First-principles data

LaIr2Sn2 (I4/mmm), on the lattice of LaIr2Ga2 by SCAN => density of states within about 0.2 eV of the Fermi energy 0.481 states/eV per atom
NiCo5Fe2 (No. 139) by LDA => density of states within about 0.2 eV of the Fermi energy 1.321 states/eV per atom, spin polarization near the Fermi level -18.16 %, highest spin moment of any atom 2.343 Bohr magnetons, spin-orbit-induced magnetic anisotropy energy (positive for an easy axis) -0.017 meV per atom, magnetocrystalline anisotropy constant K (K > 0 for an easy axis) -0.266 MJ/m³, orbital contribution to the magnetic moment of the most magnetic element 0.050 Bohr magnetons
AuCu3-type Pb3U by PBEsol+SOC (remark: not the ground state; doubtful) => density of states within about 0.2 eV of the Fermi energy 1.611 states/eV per atom, highest spin moment of any atom 1.683 Bohr magnetons, maximum absolute site-resolved orbital moment m_orb 2.934 Bohr magnetons [measured: ordered moment 1.7 μB (polycrystal, for U, 4.2 K, powder neutron diffraction)]
Bi3Hg4K (No. 123), -3% biaxial strain in the (001) plane by PBEsol (remark: doubtful) => density of states within about 0.2 eV of the Fermi energy 0.471 states/eV per atom
PdPt2Fe (No. 47) by PBEsol => density of states within about 0.2 eV of the Fermi energy 0.991 states/eV per atom, avg. Fermi velocity v_F 3.540 10⁵ m/s, spin polarization near the Fermi level -0.01 %, G_VRH 86.22 GPa, Young's modulus E in the Hill approximation 230.7 GPa, highest spin moment of any atom 3.031 Bohr magnetons
Co3AlCu3 (Imm2) by PBEsol => density of states within about 0.2 eV of the Fermi energy 0.843 states/eV per atom, spin polarization near the Fermi level -54.84 %, highest spin moment of any atom 1.554 Bohr magnetons
Ga5Cu2Ag (No. 8) by rev-vdW-DF2 => density of states within about 0.2 eV of the Fermi energy 0.296 states/eV per atom
Ru5Ti2 (No. 166) by PBEsol (remark: doubtful: it relaxed to a cell whose proportions differ from the given one's by over 8%) => density of states within about 0.2 eV of the Fermi energy 1.478 states/eV per atom
cubic V3Si, +2.25% shear strain between [110] and [001] by PBEsol => density of states within about 0.2 eV of the Fermi energy 1.485 states/eV per atom, E(ε) − E(0) 1.220 meV per atom, stress in shear 1.538 GPa
MoB3 (R-3m) by LDA => density of states within about 0.2 eV of the Fermi energy 0.266 states/eV per atom
Al5Co2Ta (No. 139), at 1.5 GPa by LDA => density of states within about 0.2 eV of the Fermi energy 0.213 states/eV per atom
MnCuS2 (No. 194) by PBEsol+SOC => density of states within about 0.2 eV of the Fermi energy 0.372 states/eV per atom, highest spin moment of any atom 2.011 Bohr magnetons, maximum absolute site-resolved orbital moment m_orb 0.010 Bohr magnetons
TiPdAl (P63/mmc) by PBEsol => density of states within about 0.2 eV of the Fermi energy 0.714 states/eV per atom
Ti4Mg2CN (No. 164) by rMS-RPBEl => density of states within about 0.2 eV of the Fermi energy 0.641 states/eV per atom
CrB (No. 194) by PBEsol => density of states within about 0.2 eV of the Fermi energy 0.684 states/eV per atom, avg. Fermi velocity v_F 2.811 10⁵ m/s
Pd2Co (No. 12), spins ferromagnetic by r2SCAN => density of states within about 0.2 eV of the Fermi energy 0.769 states/eV per atom, spin polarization near the Fermi level -68.68 %, highest spin moment of any atom 2.264 Bohr magnetons